Computed values

When Hf2MoO10W [Pm] (+0.5% biaxial strain in the (001) plane) is calculated with r2SCAN+rVV10, the calculated smallest direct gap is 1.447 eV.

We ran rMS-RPBEl on ordered Mg0.5Hg0.5S [P3m1] and found that its calculated smallest direct gap is 0.991 eV.

When LaMg2O6Ta [R-3] (+3% uniaxial strain along [11-20]) is calculated with r2SCAN+rVV10, the calculated smallest direct gap is 4.588 eV.

We ran SCAN+rVV10 on AlCl4Hg2Tl [Cm] and found that its calculated smallest direct gap is 2.087 eV.

We ran GGA-PBEsol on Sr4Sb2S [I4/mmm] and found that its calculated smallest direct gap is 0.879 eV.

When rock-salt NY (+1% uniaxial strain along [001]) is calculated with HSE06, the calculated smallest direct gap is 1.533 eV, the strain energy per atom is 1.293 meV/atom and the uniaxial stress σ (positive in tension) is 2.797 GPa. In the lab, unstrained NY (Fm-3m) shows a smallest direct gap of 1.45 eV (powder, optical absorption edge).

We ran HSE06+D3 on C6H8N2O2 [P21/c] (+2% biaxial strain in the (010) plane) and found that its calculated smallest direct gap is 3.386 eV, its strain energy per atom is 0.356 meV/atom and its avg. in-plane stress (+ = tension) is 0.581 GPa.

We ran B3PW91 on GeS10Sb6 [R-3m] and found that its calculated smallest direct gap is 1.232 eV.

When C12H12Te4 [C2/m] (at 4.5 GPa) is calculated with HSEsol, the calculated smallest direct gap is 0.774 eV.

We ran HSE06 on Ge4SSe4Sr [Immm] and found that its calculated smallest direct gap is 1.038 eV.

We ran HSE06+D3 on C2H4S2 [Pna21] and found that its calculated smallest direct gap is 3.308 eV.

When ClN3 [Cmc21] is calculated with r2SCAN+D3(BJ), the calculated smallest direct gap is 2.488 eV.

When CO2 [P42/mnm] (at 1 GPa) is calculated with r²SCAN, the calculated smallest direct gap is 7.652 eV.

We ran HSE06 on MgNa2SSe3Sn [Cm] and found that its calculated smallest direct gap is 2.209 eV.

We ran GGA-PBEsol on F3O4SbSn3 [R3] (on the lattice of Sn3AsO4F3) and found that its calculated smallest direct gap is 2.398 eV.

We ran HSE06 on ordered Hg0.2Mg0.8S [I-4] (+4.5% uniaxial strain along [110]) and found that its calculated smallest direct gap is 3.317 eV, its hole conductivity effective mass (directional harmonic mean) is 0.694 mₑ, its strain energy per atom is 6.665 meV/atom and its uniaxial stress σ (positive in tension) is 2.131 GPa.